Calculations on In$_3$GaSb$_2$P$_2$ (space group Amm2) with GGA-PBEsol yield a polycrystalline longitudinal elastic wave velocity v$_l$ of 4.126 km/s, a S-wave velocity of the polycrystalline material of 2.241 km/s and a Debye temperature derived from elastic moduli of 244.2 K.
With PET-MAD-S 1.6 (machine-learned potential), we obtain for NaH (space group Fm-3m) a polycrystalline longitudinal elastic wave velocity v$_l$ of 5.739 km/s, a S-wave velocity of the polycrystalline material of 3.804 km/s and a Debye temperature derived from elastic moduli of 517.9 K.
Experiment gives BaZrO3 (Pm-3m) a Debye temperature of 544 K (from elastic constants, ultrasonic pulse echo). With GGA-PBEsol, we obtain for cubic BaZrO$_3$ (space group Pm$\bar{3}$m) a polycrystalline longitudinal elastic wave velocity v$_l$ of 6.916 km/s, a S-wave velocity of the polycrystalline material of 4.035 km/s and a Debye temperature derived from elastic moduli of 541.3 K.
With GFN1-xTB (tight binding), we obtain for Si$_6$Sn$_5$Ge (space group Cm) a polycrystalline longitudinal elastic wave velocity v$_l$ of 4.897 km/s, a S-wave velocity of the polycrystalline material of 2.407 km/s and a Debye temperature derived from elastic moduli of 270.7 K.
Calculations on In$_2$GaAl$_3$P$_6$ (space group P31m) with GFN1-xTB (tight binding) yield a polycrystalline longitudinal elastic wave velocity v$_l$ of 5.776 km/s, a S-wave velocity of the polycrystalline material of 3.094 km/s and a Debye temperature derived from elastic moduli of 361.5 K.
Calculations on Li$_9$BiSb$_2$ (space group Immm) with GGA-PBEsol yield a polycrystalline longitudinal elastic wave velocity v$_l$ of 4.073 km/s, a S-wave velocity of the polycrystalline material of 2.538 km/s and a Debye temperature derived from elastic moduli of 320.8 K.
With rigid-ion Morse (force field), we obtain for cubic SrSnO$_3$ a polycrystalline longitudinal elastic wave velocity v$_l$ of 6.671 km/s, a S-wave velocity of the polycrystalline material of 3.849 km/s and a Debye temperature derived from elastic moduli of 534.9 K.
When AlP (F-43m) is measured, the Debye temperature is 687 K (300 K). With revPBE+D3, we obtain for zinc-blende AlP (space group F-43m) a polycrystalline longitudinal elastic wave velocity v$_l$ of 7.994 km/s, a S-wave velocity of the polycrystalline material of 4.471 km/s and a Debye temperature derived from elastic moduli of 541.1 K.
Measurements on AlN (P63mc) find a transverse speed of sound of 6360 m/s, or 6.36 km/s and a Debye temperature of 1150 K (298 K). Measurements on AlN (wurtzite, P63mc) find a longitudinal speed of sound of 10127 m/s. Calculations on cubic AlN (space group F$\bar{4}$3m) with r²SCAN yield a polycrystalline longitudinal elastic wave velocity v$_l$ of 10.93 km/s, a S-wave velocity of the polycrystalline material of 6.386 km/s and a Debye temperature derived from elastic moduli of 965.5 K.
Calculations on AlIn$_3$P$_2$AsSb (space group Pmm2) with PET-OMat-S (machine-learned potential) yield a polycrystalline longitudinal elastic wave velocity v$_l$ of 4.415 km/s, a S-wave velocity of the polycrystalline material of 2.475 km/s and a Debye temperature derived from elastic moduli of 270.0 K.
Calculations on K$_4$BrCl$_3$ (space group Im$\bar{3}$m) with GGA-PBEsol yield a polycrystalline longitudinal elastic wave velocity v$_l$ of 3.715 km/s, a S-wave velocity of the polycrystalline material of 2.070 km/s and a Debye temperature derived from elastic moduli of 227.9 K.
Calculations on In$_3$Ga$_3$AsP$_4$Sb (space group Pm) with PET-OMat-S (machine-learned potential) yield a polycrystalline longitudinal elastic wave velocity v$_l$ of 4.621 km/s, a S-wave velocity of the polycrystalline material of 2.624 km/s and a Debye temperature derived from elastic moduli of 295.0 K.
With PET-OMat-S (machine-learned potential), we obtain for Al$_6$As$_2$PSb$_3$ (space group Pmm2) a polycrystalline longitudinal elastic wave velocity v$_l$ of 5.222 km/s, a S-wave velocity of the polycrystalline material of 2.976 km/s and a Debye temperature derived from elastic moduli of 331.7 K.
With GGA-PBEsol, we obtain for Mg$_2$Si$_2$AsP$_3$ (space group C2) a polycrystalline longitudinal elastic wave velocity v$_l$ of 6.506 km/s, a S-wave velocity of the polycrystalline material of 3.387 km/s and a Debye temperature derived from elastic moduli of 407.0 K.
With MACE-MPA-0 (machine-learned potential), we obtain for Sn$_2$SiGe$_7$ (space group Cm) a polycrystalline longitudinal elastic wave velocity v$_l$ of 4.451 km/s, a S-wave velocity of the polycrystalline material of 2.388 km/s and a Debye temperature derived from elastic moduli of 271.2 K.
With MACE-MPA-0 (machine-learned potential), we obtain for In$_4$Al$_2$B$_2$SbAs$_7$ (space group Amm2) a polycrystalline longitudinal elastic wave velocity v$_l$ of 4.246 km/s, a S-wave velocity of the polycrystalline material of 2.116 km/s and a Debye temperature derived from elastic moduli of 243.3 K.